- Ni2GeO4 in Fd-3m: r2SCAN shear modulus G 89 GPa, Young's modulus of elasticity 233 GPa
- Mn3Co4Al in Im-3m, cubic: r2SCAN shear modulus G 124 GPa, Young's modulus of elasticity 309 GPa
- γ-tantalum oxide nitride: HSE06 theoretical VBM–CBM gap 3.41 eV [observed: band gap 2.03 eV (powder, optical)]
- La2MgTe4 in I-42d, tetragonal: r2SCAN+rVV10 heat of formation -1.55 eV/atom